At the DFT (r2SCAN) level, scheelite-type lutetium orthovanadate (+1.6% biaxial strain in the (001) plane) shows a strain-induced change in total energy of 5.047 meV per atom and a mean in-plane stress σ∥ (positive = tensile) of 4.755 GPa. According to hybrid DFT (HSE06), tetragonal Zn₄O₃S (#121) (+0.8% uniaxial strain along [110]) has a volume per atom of 13.7 Å^3/atom. According to DFT-PBEsol, monoclinic beryllium diphosphide (#14) (+0.5% biaxial strain in the (010) plane) (remark: doubtful) has an electron effective mass m* of 0.46 m₀. According to PBEsol+D3, CCl2F2 (Fdd2) (remark: doubtful) has a hole effective mass mh* harmonically averaged over directions of 8.961 m₀. At the MACE-MPA-0 (machine-learned potential) level, Sc2AsSb (P63/mmc) shows a ΔEf of -1.15 eV/atom. According to DFT-PBEsol, monoclinic Sr₂ZrTiO₆ (#12) has a θD from elastic constants of 498.4 K. According to DFT-PBEsol, RuPt (Pmma) has a density of 17.32 g/cm^3, a mean distance to the closest neighbouring atom of 2.685 Å, a unit cell dimension a of 4.407 Å, a length of lattice vector b of 2.730 Å, a c-axis length of 4.720 Å and an avg. NN distance at the Ru site (12 neighbors) of 2.715 Å. According to rVV10, C18H12N6NiS4 (P-1) (at 2 GPa) has a theoretical minimum direct energy gap of 0.997 eV. At the DFT (r2SCAN) level, trigonal Pb₅HgSe₃Te₃ (#156) shows a ΔEf of -0.49 eV/atom. At the N12-SX level, trirutile zinc tantalate shows a volume per atom of 11.6 Å^3/atom. Experimentally, ZnTa2O6 (Pbcn) has a volume of 11.32 Å³/atom (diffraction). At the HISS level, monoclinic CaHgAs (#12) shows a volume per atom of 25.7 Å^3/atom. According to OFR2, Mn5Ni (P-62m) has a density of states within about 0.2 eV of the Fermi energy of 1.281 states/eV per atom. According to MACE-MPA-0 (machine-learned potential), rhombohedral Cr₅Al₂CN₂ (#166) (remark: not the ground state) has a volume per atom of 10.4 Å^3/atom. At the r2SCAN+rVV10 level, monoclinic Mo₃PtS₄Te₄ (#10) shows a ΔEf of -0.35 eV/atom. According to LAK, Sn3SeTe2 (P-3m1) (+1% uniaxial strain along [0001]) has a volume per atom of 33.1 Å^3/atom. According to MS-B86bl, trigonal HfNbS₃Te (#156) (-1.5% uniaxial strain along [1-100]) has a density of states within about 0.2 eV of the Fermi energy of 0.543 states/eV per atom. At the PET-OMat-S (machine-learned potential) level, diamond-cubic Ge (Fd-3m) shows a theoretical Vickers hardness (Hv, empirical model) of 6.301 GPa, a polycrystalline longitudinal sound velocity of 4.703 km/s, a polycrystalline shear wave velocity of 2.881 km/s and a θD from elastic constants of 328.3 K. As measured, it has a Knoop hardness of 780 kgf/mm² (diamond, 300 K), a longitudinal speed of sound of 5400 m/s (low frequency), a transverse speed of sound of 3.1 km/s (293 K) and a Debye temperature of 374 K (diamond, 300 K). At the G0W0+BSE level, HP1-SiS2 (P21/c) shows a lowest direct exciton binding energy of 0.686 eV and a RI at 589 nm (incl. excitons) of 2.207. At the optPBE-vdW level, Zr3Co2Ga3 (P-62m) (+4.5% shear strain between [1-100] and [0001]) shows a density of states within about 0.2 eV of the Fermi energy of 0.583 states/eV per atom. At the rMS-RPBEl level, trigonal Ti₂PdNi₃Al₂ (#156) (+2% uniaxial strain along [1-100]) shows a density of states within about 0.2 eV of the Fermi energy of 0.682 states/eV per atom. According to hybrid DFT (HSE06), monoclinic BaTi₂AlO₆ (#8) (+2% uniaxial strain along [001]) has a theoretical bandgap of 1.82 eV. According to DFT (r2SCAN), Ga6IrTeSe (P-62c) has a ΔEf of -0.13 eV/atom. At the hybrid DFT (HSE06) level, monoclinic Y2O3 (C2/m) shows a theoretical minimum direct energy gap of 5.835 eV. In the lab, Y2O3 (Ia-3) shows a band gap of 5.6 eV (approximate). According to DFT-PBEsol, trigonal Hf₃TiC₂S₂ (#164) (-1.2% biaxial strain in the (0001) plane) has a strain-induced change in total energy of 4.935 meV per atom and a mean in-plane stress σ∥ (positive = tensile) of -4.695 GPa. At the HSE06+D3(BJ) level, tetragonal NS₂ (#102) (at 4 GPa) shows a theoretical bandgap of 1.70 eV. At the DFT (LDA) level, a 2D form of indium monoselenide shows a theoretical bandgap of 1.70 eV. At the r2SCANh level, trigonal Ga₄NP₃ (#156) shows a theoretical minimum direct energy gap of 0.226 eV. At the DFT (r2SCAN) level, monoclinic Ga₅AlSb₄As₂ (#8) shows a density of 5.221 g/cm^3, a mean distance to the closest neighbouring atom of 2.542 Å, a unit cell dimension a of 18.42 Å, a length of lattice vector b of 4.240 Å, a c-axis length of 8.476 Å and a β angle of the conventional unit cell of 103.3 deg. According to DFT-PBEsol, Zr2V2C3 (C2/m) has a volume per atom of 12.2 Å^3/atom. At the DFT (LDA) level, ZrVI6 (P-31m) shows a net magnetization of 0.31 μ_B/atom. At the DFT-PBEsol level, 2H-ScCuO₂ (#194) (+1.5% shear strain between [11-20] and [1-100]) shows a theoretical bandgap of 2.25 eV. Experimentally, unstrained ScCuO2 (phase not stated) has an optical gap of 3.3 eV. At the optB86b-vdW level, tetragonal OsAl₂B₂ (#127) (on the lattice of FeAl2B2) shows a theoretical bandgap of 0.00 eV.